Task: estimate the LDA result for CuHFCl (R3m) (+1% biaxial strain in the (0001) plane).
Answer: mean electron effective mass 0.35 m_e

Q: What does HSE06@PBE give for WMoO6 (Cmm2)?
A: The calculated band gap is 2.74 eV.

Q: What does GGA-PBE give for Zn5S2Se2Te (I4mm) (remark: doubtful: it includes the strain energy of another functional's geometry)?
A: The formation energy is -0.41 eV/atom.

Task: estimate the GGA-PBE result for SnSi4C5 (R3m) (+4.5% biaxial strain in the (0001) plane).
Answer: strain normal to the (0001) plane -0.957 %

Q: What does GGA-PBE give for SrCuNiAs2 (I-4m2)?
A: The density of states within about 0.2 eV of the Fermi level is 0.446 states/eV per atom.

Task: estimate the AM05 result for MoPt (P4/mmm) (lattice fixed to that of CoPt).
Answer: density of states within about 0.2 eV of the Fermi level 1.084 states/eV per atom and mean Fermi velocity 4.286 10⁵ m/s

Task: estimate the LDA result for LaAlSi (I4_1md) ((001) biaxial strain, ε = -2.4%).
Answer: volume 21.1 Å³/atom

Q: What does SevenNet-0 (machine-learned potential) give for LiZnPO4 (Pnma) (remark: without LO-TO splitting)?
A: The highest zone-center phonon frequency is 1075 cm-1.

Task: estimate the r²SCAN result for Na3Sb (Pmm2) (ε = +2.4% along [010], all other strain components zero) (remark: doubtful).
Answer: density of states within about 0.2 eV of the Fermi level 0.208 states/eV per atom, mean Fermi velocity 7.035 10⁵ m/s and energy relative to the unstrained cell 2.931 meV/atom

Q: What does SCAN give for Au2In (Amm2) (remark: doubtful: it includes the strain energy of another functional's geometry)?
A: The formation energy is -0.12 eV/atom.

Q: What does r²SCAN give for PbSnF4 (C222_1) ((010) biaxial strain, ε = +2%)?
A: The calculated smallest direct gap is 3.633 eV.
Experimentally, unstrained PbSnF4 (fluorite, Fm-3m) has a band gap of 3.5 eV (quenched to room temperature).

Q: What does GGA-PBEsol give for WSiC2 (R3m) (remark: without LO-TO splitting)?
A: The highest zone-center phonon frequency is 781 cm-1.

Q: What does HSE03 give for Ga2PAs (P3m1)?
A: The calculated smallest direct gap is 1.342 eV.
Experimentally, GaP0.5As0.5 (alloy, F-43m) has a smallest direct gap of 2.04 eV (polycrystal, 1e+17 carriers per cm³, 300 K, electroreflectance).

Q: What does GGA-PBEsol give for Pt6Au5Zn (P-6m2) ((10-10) biaxial strain, ε = +0.8%)?
A: The lattice constant c is 28.24 Å, the density is 19.43 g/cm³, the mean distance to the nearest neighbour is 2.735 Å, the shortest distance from Pt to its first shell of neighbours is 2.614 Å, the longest distance from Pt to its first shell of neighbours is 2.929 Å and the strain normal to the (10-10) plane is -0.738 %.

Task: estimate the GGA-PBE result for PdSe (P4_2/m).
Answer: volume 20.5 Å³/atom
In the lab, PdSe (P42/mbc) shows a volume of 19.50 Å³/atom (153 K, diffraction).

Q: What does PBE+D3(BJ) give for HfPtSe4 (P2/m) (ε = +1.5% along [001], all other strain components zero) (remark: doubtful: the gap is so narrow that the bands may be crossed or inverted)?
A: The calculated smallest direct gap is 0.533 eV.

Q: What does LDA give for Ti5SnN6 (C2/m) (remark: doubtful: it includes the strain energy of another functional's geometry)?
A: The formation energy is -1.82 eV/atom.

Task: estimate the rSCAN result for WNi (P4/mmm) ((001) biaxial strain, ε = +1.6%).
Answer: density of states within about 0.2 eV of the Fermi level 0.816 states/eV per atom, mean Fermi velocity 4.347 10⁵ m/s and mean in-plane stress, positive in tension 6.374 GPa

Q: What does GGA-PBEsol give for Hg2Mg2S3Se (P3m1)?
A: The volume is 24.8 Å³/atom.

Task: estimate the PBE+U result for Ba4NiRe2O12 (R3m).
Answer: volume 14.6 Å³/atom

Q: What does GGA-PBE give for Nb6As5P (C2) (+3% biaxial strain in the (001) plane)?
A: The energy relative to the unstrained cell is 33.54 meV/atom and the mean in-plane stress, positive in tension is 9.796 GPa.

Task: estimate the GGA-PBEsol result for InAl3Sb4 (Amm2).
Answer: calculated band gap 0.81 eV

Task: estimate the LDA result for VSnSe4 (P3m1) (remark: doubtful: it includes the strain energy of another functional's geometry).
Answer: formation energy -0.42 eV/atom

Q: What does LDA give for CuSbF4 (R-3m)?
A: The formation energy is -1.76 eV/atom.